DFT results

When B2 YIr [Pm-3m] is calculated with PET-OMAD-S (machine-learned potential), the mean atomic volume is 19.4 A^3/atom. As measured, it has a volume of 19.65 Å³/atom (diffraction).
When TaYGe [P4/nmm] is calculated with GGA-PBEsol (remark: without LO-TO splitting), the highest-frequency Γ mode without LO–TO splitting is 211 cm^-1.